Simulation summary

Within HSE, sodium monouranate [Cmmm, #65] is found to have a calculated E$_{gap}$ of 4.0 eV. Within HSE, NaMnScF$_{6}$ [P4$_{2}$nm, #102] is found to have a calculated E$_{gap}$ of 5.9 eV. Within r²SCAN, HfTaNiP [P2$_{1}$/m, #11] is found to have a calculated E$_{gap}$ of 0.0 eV. Within HSE, potassium hydrogen cyanamide [P2$_{1}$2$_{1}$2$_{1}$, #19] is found to have a calculated E$_{gap}$ of 5.3 eV. C12H8BrClN2O4 [P-1] was studied in HSE, where its calculated E$_{gap}$ equals 3.2 eV. strontium zinc oxysulfide [Pbca, #61] was studied in HSE, where its calculated E$_{gap}$ equals 3.8 eV. Within r2SCAN+U+rVV10, CsMgCo2Br8 [P-1] is found to have a calculated E$_{gap}$ of 0.0 eV. BaCdOS [P6$_{3}$mc, #186] was studied in HSE, where its calculated E$_{gap}$ equals 3.0 eV. cubic perovskite potassium magnesium chloride was studied in r²SCAN, where its calculated E$_{gap}$ equals 5.3 eV. Within HSE, SrBiCoRuO$_{6}$ [Pc, #7] is found to have a calculated E$_{gap}$ of 1.9 eV. Within r²SCAN, Co$_{2}$Ir [C2/m, #12] is found to have a calculated E$_{gap}$ of 0.0 eV. Within HSE, SrAl2Sn2 [P-3m1] is found to have a calculated E$_{gap}$ of 0.0 eV. Within HSE, Fr$_{4}$KCl$_{5}$ [Immm, #71] is found to have a calculated E$_{gap}$ of 5.6 eV. Within HSE, Rb4KTl3Br8 [R-3m] is found to have a calculated E$_{gap}$ of 4.4 eV. Within r²SCAN, PtAu$_{2}$Ga$_{2}$Sn$_{2}$ [C2/m, #12] is found to have a calculated E$_{gap}$ of 0.0 eV. Cu4O(SeO3)3 [P-1] was studied in r²SCAN, where its calculated E$_{gap}$ equals 1.0 eV. Within HSE, NdZnPO [R-3m, #166] (remark: 4f levels left out) is found to have a calculated E$_{gap}$ of 2.0 eV. Within r2SCAN+rVV10, Cs$_{2}$Ge$_{2}$S$_{5}$ [C2/c, #15] is found to have a calculated E$_{gap}$ of 3.0 eV. Sr$_{2}$SiF$_{8}$ [C2/m, #12] was studied in HSE, where its calculated E$_{gap}$ equals 8.9 eV. Within HSE, Pd$_{5}$Au$_{2}$Sn [I4/mmm, #139] is found to have a calculated E$_{gap}$ of 0.0 eV. Within HSE, Eu$_{2}$SeI$_{2}$ [R-3m, #166] is found to have a calculated E$_{gap}$ of 1.8 eV. Within HSE, Sc$_{4}$CON$_{2}$ [I4/mmm, #139] is found to have a calculated E$_{gap}$ of 0.2 eV. RbReF$_{6}$ [R-3m, #166] was studied in HSE, where its calculated E$_{gap}$ equals 1.8 eV. Within HSE, Sr4V2O4(Se2O5)(SeO3)4 [Fdd2] is found to have a calculated E$_{gap}$ of 4.2 eV. As measured, Sr4V2O4(Se2O5)(SeO3)4 (Fdd2) has a band gap of 2.66 eV (powder, UV-vis diffuse reflectance). Within GW (G0W0@r2SCAN), Al$_{2}$SiTe [I-42d, #122] is found to have a calculated E$_{gap}$ of 1.8 eV. Sr$_{2}$(CN$_{2}$)I$_{2}$ [C2/m, #12] was studied in HSE, where its calculated E$_{gap}$ equals 5.0 eV. Within HSE, Eu(OH)At [Pnma, #62] is found to have a calculated E$_{gap}$ of 2.0 eV. K$_{3}$La$_{2}$CeO$_{6}$ [C2/m, #12] was studied in HSE, where its calculated E$_{gap}$ equals 2.7 eV. Within HSE, C$_{7}$H$_{8}$MnO$_{7}$ [P3$_{2}$21, #154] is found to have a calculated E$_{gap}$ of 3.8 eV. RbKCd$_{3}$O$_{4}$ [Cm, #8] was studied in r²SCAN, where its calculated E$_{gap}$ equals 0.8 eV. Within r²SCAN, Y$_{2}$ScIn [Imm2, #44] is found to have a calculated E$_{gap}$ of 0.0 eV. CdPaBr$_{6}$ [C2/m, #12] was studied in HSE, where its calculated E$_{gap}$ equals 2.8 eV.